First-principles data

CCr2NNb2 (110) surface (P4mm), 8.6 Å film by DFT-PBEsol (remark: doubtful) => surface energy 2.2 J/m²
AlAs4Ga4Sb (010) surface (Cm), 8.2 Å film by MACE-MPA-0 (machine-learned potential) => surface energy 0.5 J/m²
tungsten telluride, two-dimensional crystal by DFT-PBEsol => mean in-plane Young's modulus of the sheet 95.59 N/m
CdMgO6SnTi (R3) by DFT-PBE (remark: doubtful: it includes the strain energy of another functional's geometry) => formation energy -2.2 eV per atom
AsLi4Mg4P3 (P-43m) by MACE-MPA-0 (machine-learned potential) => volume 18 Å³ per atom
zinc-blende Sn0.5Ge0.5 (110) surface, 10.8 Å film, hydrogen-capped by DFT-PBE => ionization energy 4.4 eV
PtPdSe2S2 (Pc), sheet, 1 layer by rev-vdW-DF2 => ionization energy 5.4 eV
CoCu (R-3m), (11-20) surface, 6.2 Å film by DFT-PBE => work function 4.5 eV
bismuth oxide bromide (Pnma) by DFT-PBEsol => static dielectric constant 25
ordered InSe0.5S0.5 (P-3m1) by PBE+D3(BJ) => electron effective mass 0.10 electron masses
In5GaTe5Se, sheet by DFT-PBEsol => electron affinity 4.3 eV
SnGeS2Se2 (Pm), sheet, 2 layers by PBE+D3(BJ) (remark: doubtful) => electron affinity 5.4 eV
AlGaN5ScY2 (Cm) by DFT-PBEsol => formation energy -1.3 eV per atom
Si7C5Ge2 (P1), neutral Si vacancy (site 7 of 7), 28-atom cell, from the pure elements by PET-OMat-S (machine-learned potential) => formation energy 0.6 eV
Nb3B2 (P4/mbm), (100) surface, 6.2 Å film by DFT-PBE => work function 3.4 eV; vs expt.: Nb3B2 (P4/mbm): work function 3.37 eV (298 K)
Al4As2InP3 (Cm) by DFT-PBE => lattice constant a 13.32 Å, lattice constant b 4.012 Å, lattice constant c 9.832 Å, density 3.380 g/cm³, mean distance to the nearest neighbour 2.428 Å, β of the conventional cell 119.5 °
CsCl-type nickel monoaluminide by DFT-PBE => density of states within about 0.4 eV of the Fermi level 0.430 states/eV per atom
Janus SSeSn (P3m1), two-dimensional crystal, 1 layer by PBE+D3(BJ) => mean distance to the nearest neighbour 2.641 Å, height between the outermost atoms 3.085 Å, lattice constant a 3.744 Å
AlInO3 (11-20) surface (R3m), 9.7 Å film by DFT-PBEsol => electron affinity 4.4 eV
ordered Cd0.5Zn0.5Te (R3m) by PBE0@PBE => calculated band gap 2.3 eV
As4P (Cm), germanium dopant on an arsenic site (site 3 of 8), 1 in 24 by DFT (LDA) => substitution energy 0.0 eV
ordered WTe1.5S0.5 (Cm), two-dimensional crystal, 1 layer by DFT (LDA) (remark: doubtful: it includes the strain energy of another functional's geometry) => formation energy -0.3 eV per atom
SSe2Zn3 (P3m1), arsenic dopant on a selenium site (site 1 of 2), 1 in 8 by MACE-MPA-0 (machine-learned potential) => substitution energy 1.5 eV
B2 CoTi (Pm-3m), (110) surface, 10.5 Å film by EAM (force field) => surface energy 1.7 J/m²
SiGe (Pnma), (001) surface, 10.3 Å film, hydrogen-capped by rev-vdW-DF2 => calculated smallest direct gap 0.719 eV
magnesium antimonate (C2/m) by DFT-PBE => formation energy -1.3 eV per atom; vs expt.: MgSb2O6 (P42/mnm): formation enthalpy -1733 kJ/mol (at 298 K, from the Gibbs energy and entropy)
TiAl3-type Ga3Nb by WC => calculated band gap 0.0 eV
CN2Ti3 (Immm), neutral vacant carbon site, 30-atom cell by WC => density of states within about 0.4 eV of the Fermi level 0.348 states/eV per atom
GeHfSi3Ti, film with its surfaces parallel to the (100) planes, about 9 Å thick (on the ordered crystal's own axes), with Pd for the outermost Ge by DFT-PBE => work function 4.1 eV
Cu4OSe (P-43m) by MACE-MPA-0 (machine-learned potential) (remark: without LO-TO splitting) => highest zone-center phonon 508 cm⁻¹
L12 Ni3Pd (Pm-3m) by DFT-PBE (remark: without LO-TO splitting) => highest zone-center phonon 257 cm⁻¹
CuO2Sn (P4mm), two-dimensional crystal, 3 layers by rVV10 (remark: doubtful) => work function 5.1 eV